Computed values

With rVV10, we obtain for beta-K2CrO4 a lattice constant a of 7.632 Å, a lattice constant b of 5.853 Å and a lattice constant c of 10.340 Å. In the lab, it shows a = 7.663, b = 5.922, c = 10.388 Å (diffraction, on the paper's own axes).

With AM05, we obtain for CeN (Fm-3m) a lattice constant a of 4.990 Å. Experimentally, it has a = 5.02 Å (NaCl type).

Calculations on L12 Pd3Sn (Pm-3m) with LAK yield a lattice constant a of 4.104 Å. In experiments on it, a = 3.97 Å (cubic (fcc)).

With PBE+D3, we obtain for olivine LiFePO4 (remark: D3 may have made this false) a lattice constant a of 10.375 Å, a lattice constant b of 6.001 Å and a lattice constant c of 4.690 Å. Experimentally, it has a = 10.322, b = 6.003, c = 4.686 Å (olivine, Pnma setting, powder XRD refinement, on the paper's own axes).

Calculations on A-type La2O3 with r2SCAN+D3 yield a lattice constant a of 3.928 Å and a lattice constant c of 6.084 Å. Experimentally, it has a = 3.937, c = 6.13 Å (hexagonal).

Calculations on SmAlO3 (Pnma) with revPBE yield a lattice constant a of 5.404 Å, a lattice constant b of 7.591 Å and a lattice constant c of 5.346 Å. When it is measured, a = 5.29, b = 7.474, c = 5.291 Å (diffraction, on the paper's own axes).

With B3LYP, we obtain for BeAl6O10 (P21/c) a lattice constant a of 8.964 Å, a lattice constant b of 13.891 Å, a lattice constant c of 9.598 Å and a cell angle β of 90.02 degrees.

Calculations on cubic Y2O3 (Ia-3) with vdW-DF2 yield a lattice constant a of 10.815 Å. Experiment gives it a = 10.621 Å (cubic).

With revPBE+D3, we obtain for Ti5Ge3 (P63/mcm) a lattice constant a of 7.436 Å and a lattice constant c of 5.083 Å. As measured, Ti5Ge3 (P63/mcm) has a = 7.552, c = 5.234 Å (Mn5Si3 type (D8_8), X-ray diffraction).

With BEEF-vdW, we obtain for Pb5S2I6 (C2/m) a lattice constant a of 15.135 Å, a lattice constant b of 4.560 Å, a lattice constant c of 15.239 Å and a cell angle β of 98.72 degrees. Experimentally, Pb5S2I6 (C2/m) has a = 14.338, b = 4.437, c = 14.552 Å (single crystal, single-crystal X-ray diffraction, on the paper's own axes).

Calculations on chalcopyrite-type ZnSiP2 with RPBE yield a lattice constant a of 5.468 Å and a lattice constant c of 10.611 Å. When it is measured, a = 5.399 Å (chalcopyrite, 298 K).

Calculations on LaSbS2Br2 (P21/c) with HSE06+D3 yield a lattice constant a of 8.716 Å, a lattice constant b of 9.073 Å, a lattice constant c of 16.722 Å and a cell angle β of 104.64 degrees.

With r²SCAN, we obtain for beta-Na2S2 (P63/mmc) a lattice constant a of 4.445 Å and a lattice constant c of 10.195 Å. Experiment gives it a = 4.494, c = 10.228 Å (β, Li2O2 type, X-ray diffraction).

With GGA-PBE, we obtain for A15 V3Ge (Pm-3n) a lattice constant a of 4.763 Å. Experiment gives V3Ge (Pm-3n) a = 4.769 Å (beta-W type (A15), X-ray diffraction).

Calculations on mixed-valence perovskite CsAuI3 with revPBE+D3 yield a lattice constant a of 8.255 Å and a lattice constant c of 12.051 Å. In experiments on it, a = 8.284, c = 12.092 Å (297 K, diffraction).

With optB86b-vdW, we obtain for helvine (Be3Mn4Si3O12S) a lattice constant a of 8.263 Å. As measured, it has a = 8.291 Å (helvine).

Calculations on Sr(NO3)2 (Pa-3) with B3LYP yield a lattice constant a of 7.923 Å. As measured, it has a = 7.83 Å (G2_1 type, cubic).

With vdW-DF-cx, we obtain for B2 YRh a lattice constant a of 3.381 Å. As measured, it has a = 3.41 Å (CsCl type, 298 K).

With B3LYP, we obtain for Co2TiGa (Fm-3m) a lattice constant a of 5.925 Å. Measurements on Co2TiGa (Fm-3m) find a = 5.848 Å (L2_1).

Calculations on La2MgTiO6 (P21/c) with BEEF-vdW yield a lattice constant a of 5.603 Å, a lattice constant b of 5.668 Å, a lattice constant c of 9.719 Å and a cell angle β of 125.11 degrees. Experiment gives it a = 5.564 Å (powder XRD, on the paper's own axes).

With rev-vdW-DF2, we obtain for L21 Pd2TiIn a lattice constant a of 6.408 Å. Experiment gives Pd2TiIn (Fm-3m) a = 6.365 Å.

With vdW-DF-cx, we obtain for AuI (P42/ncm) a lattice constant a of 4.194 Å and a lattice constant c of 14.103 Å. In experiments on AuI (P42/ncm), a = 4.36 Å (AuI type, tetragonal).

Calculations on CsCl-type GdRh with RPBE yield a lattice constant a of 3.497 Å. In the lab, GdRh (Pm-3m) shows a = 3.443 Å (CsCl type).

With revPBE, we obtain for filled skutterudite EuOs4Sb12 a lattice constant a of 9.476 Å. Experimentally, it has a = 9.319 Å (X-ray diffraction).